| formula | symmetry | system | theory | remark | result | expt. |
|---|---|---|---|---|---|---|
| Al2GaBP4 | P3m1 | +1.5% biaxial strain in the (0001) plane, other dimensions held | DD-r2SCANH | - | computed min. direct gap 1.463 eV | - |
| ordered Ba0.5Sr0.25Ca0.25S | P2/m | +0.75% uniaxial strain along [100] | PBEsol | - | computed min. direct gap 2.007 eV | - |
| cadmium tin diphosphide chalcopyrite | - | - | HSE03 | - | computed min. direct gap 0.995 eV | band gap 1.17 eV (chalcopyrite) |
| fluorite-type strontium dichloride | - | -2.4% uniaxial strain along [110], other dimensions held | HISS+SOC | - | computed min. direct gap 7.403 eV | unstrained SrCl2 (Fm-3m): band gap 7.5 eV |
| CuBiSeO | P4/nmm | at 12 GPa | M05-2X | - | computed min. direct gap 4.949 eV | - |
| ordered Sn0.125Si0.875 | P3m1 | - | HSE06 | doubtful | computed min. direct gap 0.574 eV | - |
| ordered Ga0.25Al0.75P0.75Sb0.25 | Cm | -3% uniaxial strain along [010], other dimensions held | HSE06 | - | computed min. direct gap 0.866 eV; E(ε) − E(0) 9.492 meV/atom; axial stress under uniaxial loading (tensile positive) -4.613 GPa | - |
| SnTi2ZrS8 | P2/m | +0.75% biaxial strain in the (001) plane | HSE12s | - | computed min. direct gap 1.284 eV | - |
| Mg4RbPAs2 | P4/mmm | - | GW (G₀W₀@HSE06) | - | computed min. direct gap 2.278 eV | - |
| zinc fluorotitanate | Fm-3m | +3% biaxial strain in the (001) plane, other dimensions held | r2SCAN | - | computed min. direct gap 4.831 eV | - |
| K3InBr4 | I4/mmm | +3.6% biaxial strain in the (001) plane, other dimensions held | HSE06 | - | computed min. direct gap 3.375 eV | - |
| Zn2MgTe3 | Imm2 | - | DD-r2SCANH | - | computed min. direct gap 2.892 eV | - |
| chalcopyrite copper indium selenide | - | at 2 GPa | r2SCANh | - | computed min. direct gap 0.710 eV | CuInSe2 (chalcopyrite, I-42d) at ambient pressure: band gap 1.04 eV (300 K) |
| InCuSr2O3S | P4/nmm | +1.6% biaxial strain in the (001) plane, other dimensions held | r2SCAN+D3(BJ)-ATM | - | computed min. direct gap 1.073 eV | unstrained InCuSr2O3S (P4/nmm): band gap 2.29 eV (powder, diffuse reflectance) |
| ZrRaO3 | Pm-3m | - | r2SCAN+D3(BJ)-ATM | - | computed min. direct gap 3.867 eV | - |
| strontium orthogermanate | I4/mmm | +1% biaxial strain in the (001) plane | PBEsol | - | computed min. direct gap 3.179 eV | - |
| ordered Sr0.25Ca0.75O | Pm-3m | +2% biaxial strain in the (001) plane | r2SCAN+D3(BJ)-ATM | - | computed min. direct gap 3.732 eV | - |
| titanium orthosilicate | I-4 | - | DD-r2SCANH | - | computed min. direct gap 8.712 eV | - |
| SnHfS4 | P3m1 | - | LDA | - | computed min. direct gap 1.633 eV | - |
| VLiCdO4 | Cmcm | at 5 GPa | MN12-L | - | computed min. direct gap 3.589 eV | - |
| CdNa2SiSe2Te2 | C2 | on the lattice of Ag2CdSiSe2Te2 | PBEsol+D3 | - | computed min. direct gap 1.069 eV | - |
| ordered Rb0.5K0.5CdAs | P4mm | - | mTASK | - | computed min. direct gap 1.353 eV | - |
| tricalcium dinitride | P-3m1 | -1.2% biaxial strain in the (10-10) plane | HSE06 | - | computed min. direct gap 2.961 eV; E(ε) − E(0) 0.765 meV/atom; ⟨σ∥⟩ (tension positive) -0.558 GPa | unstrained Ca3N2 (α, anti-bixbyite, Ia-3): band gap 1.55 eV |
| LuK3Br6 | R3 | - | r2SCAN | - | computed min. direct gap 5.276 eV | - |